Computed values

vdW-DF2 gives RbMnSb [P4/nmm] a hole mass (harmonic mean over directions) of 0.790 m_e, a largest spin moment on one atom of 3.625 μB, a magnetocrystalline anisotropy (positive for an easy axis) of 0.175 meV/atom, a magnetocrystalline anisotropy per volume (positive for an easy axis) of 0.941 MJ/m³ and an orbital moment of the most magnetic element of 0.057 μB. Experiment gives it an ordered moment of 4.22 μB (powder, for Mn, 9.9 K, neutron diffraction).